First-principles data

* Co2CaSiSb (I4mm): MACE-MPA-0 (machine-learned potential) bulk modulus B0 81 GPa
* GaHfSc2C (P4/mmm): PBEsol bulk modulus B0 124 GPa
* CuNiCoTa (Pmmm): PET-OMat-S (machine-learned potential) bulk modulus B0 199 GPa
* Cu4CdSrO6 (Pmm2): r2SCAN bulk modulus B0 87 GPa
* NiRhLu2 (P4/mmm): r2SCAN bulk modulus B0 116 GPa
* LiBSnO4 (I-4): PBEsol bulk modulus B0 81 GPa
* BiSb3STe5 (Pm): rVV10 bulk modulus B0 31 GPa
* ordered Sr0.25Ca0.75Hg2 (Cm): PET-OMAD-S (machine-learned potential) bulk modulus B0 43 GPa
* NbNi6Si (P-6m2): SevenNet-l3i5 (machine-learned potential) bulk modulus B0 224 GPa
* In6P3SbAs2 (Cm): PBEsol bulk modulus B0 57 GPa
* MgGeN2 (P3m1): LDA bulk modulus B0 148 GPa
* AlIrHfMg (F-43m): PBEsol+D3(BJ)-ATM bulk modulus B0 166 GPa
* SnNbTiHf (P4mm): PBEsol bulk modulus B0 128 GPa
* TiZrCa2O6 (C2/m): SevenNet-l3i5 (machine-learned potential) bulk modulus B0 161 GPa
* ZrSc4C4 (I4/m): PBEsol bulk modulus B0 134 GPa
* Zr3ScC (Pm-3m): PBEsol bulk modulus B0 125 GPa
* rock-salt magnesium sulfide: r2SCAN bulk modulus B0 81 GPa; vs experiment: bulk modulus 78.9 GPa (powder, high-pressure equation of state)
* AlIn4AgSe8 (P-42m): PET-OMAD-S (machine-learned potential) bulk modulus B0 28 GPa
* AgPt2Ta (I4/mmm): PBEsol bulk modulus B0 252 GPa
* AlCdSbSe (R3m): PET-OMat-S (machine-learned potential) bulk modulus B0 45 GPa
* Sn2CaSr3O8 (Pm): HSE06 bulk modulus B0 118 GPa
* VW2HfC4 (I4/mmm): PBEsol bulk modulus B0 336 GPa
* CuAuCa2 (P4/mmm): PBEsol bulk modulus B0 51 GPa
* Al2Ga5InAs8 (R3m): PET-OMAD-S (machine-learned potential) bulk modulus B0 62 GPa
* GaZnNi (Imma): PET-OMat-S (machine-learned potential) bulk modulus B0 104 GPa
* InBi2Se4Cl (C2/m): PET-MAD-S 1.6 (machine-learned potential) (remark: doubtful: it relaxed to a cell whose proportions differ from the given one's by over 8%) bulk modulus B0 25 GPa
* MgCs2GeCl6 (Fm-3m): PET-MAD-S 1.6 (machine-learned potential) bulk modulus B0 31 GPa
* Zn2AgCu2Ca (P-3m1): HSE06 bulk modulus B0 59 GPa
* Ti3PtTa2 (R-3m): PET-OMat-S (machine-learned potential) bulk modulus B0 153 GPa
* Rb2LiBi (Cmcm): MACE-MPA-0 (machine-learned potential) bulk modulus B0 12 GPa
* HfTi2AlB (P4/mmm): PBEsol bulk modulus B0 136 GPa
* Sn2Pd5La (I4/mmm): PBEsol bulk modulus B0 131 GPa